DFT results

Heusler Co2FeSi was studied in PBEsol, where its cell parameter a equals 5.545 angstrom, its crystallographic density D_x equals 7.863 g/cm³, its mean nearest-neighbor separation equals 2.401 angstrom, its shortest Co–neighbor distance in the first coordination shell equals 2.401 angstrom and its longest center-to-vertex distance in the Co coordination polyhedron equals 2.401 angstrom. Experiment gives it a = 5.64 Å (L2_1 Heusler, powder X-ray diffraction).